Simulation summary

Q: What does Boltzmann equation in the hybrid HSE06 give for ordered Mg0.2Hg0.8Te [I-4m2]?
A: The relative coherence contribution to the lattice thermal conductivity at 300 K (BTE, HSE06) is 7.57 % and the average fractional linewidth Γ/ω at T = 300 K from the HSE06 phonon BTE is 4.71 %.

Q: What does r2SCAN give for Ru5CuAl6 [P-3m1]?
A: The bulk elastic modulus is 205 GPa.

Task: estimate the r2SCAN+rVV10 result for the (10-14) surface of PbMg(CO3)2 [R-3].
Answer: ionisation energy 6.46 eV

Task: estimate the HSE06 result for BiGa2S4 [P4/nnc].
Answer: calculated minimum direct band gap 3.44 eV and calculated SOC-corrected band gap 2.40 eV

Q: What does PBEsol give for wurtzite ZnO [P63mc]?
A: The shear elastic modulus is 40 GPa and the Young's modulus is 111 GPa.
In the lab, ZnO (P63mc) shows a shear modulus of 45 GPa (wurtzite) and a Young's modulus of 123 GPa.

Task: estimate the r2SCAN+D4 result for the Bi4TeSe2(10-11) surface [R-3m].
Answer: γ_surf 0.45 J m⁻²

Task: estimate the HSE06 result for NaZnAs [Pnma].
Answer: calculated minimum direct band gap 1.05 eV, theoretical density 4.62 g/cm³ and signed distance to the hull of all other phases (positive above) 11 meV atom⁻¹

Q: What does r2SCAN give for LaPtCd [Cmcm]?
A: The theoretical density is 10.02 g/cm³, the signed distance to the hull of all other phases (positive above) is 34 meV atom⁻¹, the cohesion energy is 4.47 eV/atom and the D(E_F) is 0.47 per eV per atom.

Task: estimate the r2SCAN result for YGa [Cmcm].
Answer: maximum phonon frequency ω_max at the Gamma point (no NAC) 206 1/cm, min. optical phonon freq. 104 1/cm and ν(Y) for oscillation in unison with its own images 123.2 1/cm

Task: estimate the HSE06 result for AgCuHgSnS4 [I-4].
Answer: calculated minimum direct band gap 0.93 eV, calculated SOC-corrected band gap 0.93 eV, theoretical density 5.54 g/cm³ and signed distance to the hull of all other phases (positive above) 0 meV atom⁻¹

Task: estimate the HSE06 result for Ba2ZnO3 [C2/c].
Answer: electronic contribution to the dielectric constant 3.78, frequency of the lowest-lying optic mode at the zone centre 53 1/cm, wavenumber of the highest vibrational mode at the Brillouin zone center with TO–LO splitting 617 1/cm and mean infrared-active phonon frequency 141 1/cm

Task: estimate the r2SCAN+D4 result for tetradymite-type Sb2Te2Se.
Answer: magnetic moment per atom 0.00 μB/atom

Task: estimate the r2SCAN+U result for elpasolite K2NaCrF6.
Answer: average volume per atom 14.0 Å³/atom
As measured, it has a volume of 14.17 Å³/atom (293 K, diffraction).

Task: estimate the r2SCAN result for the Ag5Au4Zn2(10-3) surface [P-1].
Answer: vacuum work function 4.69 eV

Task: estimate the r2SCAN result for NaBa3Ti5Ta3O21 [Cmc2_1].
Answer: Λ at κ_cum/κ_L = 0.5 (r2SCAN phonon BTE, 300 K) 11.6 nm and four-phonon contribution to the total scattering rate of heat-carrying phonons at 300 K (BTE, r2SCAN) 16.1 %

Q: What does Meep, on r2SCAN with the gap of HSE06 give for LiCa3Zr3TaO12 [P2_1]?
A: The metalens zone efficiency at 365 nm is 62.1 %.

Q: What does r2SCAN give for PrBO3 [Pnma] (remark: 4f moments left out)?
A: The magnetic moment per atom is 0.00 μB/atom.

Q: What does HSE06, on the structure from r2SCAN give for IrN2 [P21/c]?
A: The high-frequency dielectric constant (HSE06) is 13.54.

Q: What does r2SCAN+rVV10 give for the LaZnGeH(11-20) surface [P3m1]?
A: The γ_surf is 1.42 J m⁻².

Task: estimate the r2SCAN result for AlTa2O6 [P4_2/mnm].
Answer: ΔE_f -3.07 eV/atom

Q: What does HISS give for LaGaOSe2 [Pca2_1]?
A: The calculated bandgap energy E_g from HISS is 2.93 eV and the calculated smallest vertical gap relative to the band gap E_g, both from HISS is 0.00 eV.

Task: estimate the r2SCAN result for Pb3Sb8 [R-3m] (wavelength: 633, thickness: 10).
Answer: spectrally averaged (400–700 nm) volume-normalised absorption of a small nanosphere in water 6.2 μm² per μm³, spectrally averaged (700–1350 nm) volume-normalised absorption of a small nanosphere in water 1.5 μm² per μm³ and average interband ε_2 from 800 to 2500 nm 102.1

Task: estimate the r2SCAN result for the Sr2La2Cr3SbO12(111) surface [C2/m].
Answer: γ_surf 1.51 J m⁻²

Task: estimate the r2SCAN+D4 result for Ge2SiAs3 [C2/m].
Answer: ΔE_f -0.08 eV/atom

Q: What does Boltzmann equation in r2SCAN give for Pr3GaSe2 [Immm]?
A: The ratio of coherence conductivity κ_c to total lattice thermal conductivity κ_L at 300 K (BTE with the r2SCAN functional) is 0.66 % and the mean relative spectral width of the phonon modes at 300 K from Boltzmann transport theory at the r²SCAN level is 0.47 %.

Task: estimate the phonons alone in r2SCAN, at 300 K result for Sc3N2S [P-3m1] (spin-orbit: if heavy).
Answer: electron-phonon resistivity ρ_e-ph at T = 300 K 16.11 μΩ cm and r2SCAN electron mean free path at 300 K, including any spin-orbit correction 13.3 nm

Task: estimate the HSE06 result for MgGa2SnN4 [I-42m].
Answer: κ_ph(300 K) along a from HSE06 Boltzmann transport calculations 69.64 W/mK, bb component of the lattice thermal conductivity tensor at 300 K (BTE with HSE06 force constants) 69.64 W/mK, c-axis κ_l at T = 300 K obtained by solving the BTE at the HSE06 level 72.67 W/mK, MFP below which phonons contribute 50% of κ_lat at 300 K (HSE06, BTE) 337.6 nm, mean lattice contribution to the thermal conductivity at 300 K with all elements monoisotopic (Boltzmann equation, HSE06) 78.39 W/mK and relative contribution of four-phonon processes to the scattering of heat-carrying modes at 300 K, from the Boltzmann transport equation with HSE06 2.3 %

Task: estimate the r2SCAN+rVV10 result for YAP (YAlO3).
Answer: bulk elastic modulus 213 GPa
Measurements on it find a bulk modulus of 192 GPa.

Task: estimate the r2SCAN result for the (10-1) surface of LaAsP4 [P21/m].
Answer: γ_surf 0.72 J m⁻²

Task: estimate the r2SCAN, from the Fermi surface result for HfTaN2 [Pbcm].
Answer: ⟨ħω_p⟩ 3.89 eV

Q: What does rev-vdW-DF2 give for SbTe [P-3m1]?
A: The magnetic moment per atom is 0.00 μB/atom.

Q: What does r2SCAN+rVV10 give for 2H-InAs?
A: The theoretical density is 5.60 g/cm³, the signed distance to the hull of all other phases (positive above) is 7 meV atom⁻¹ and the cohesion energy is 3.21 eV/atom.
As measured, InAs (F-43m) has a density of 5.61 g/cm³ and a cohesive energy of 2.82 eV per atom (enthalpy of atomisation).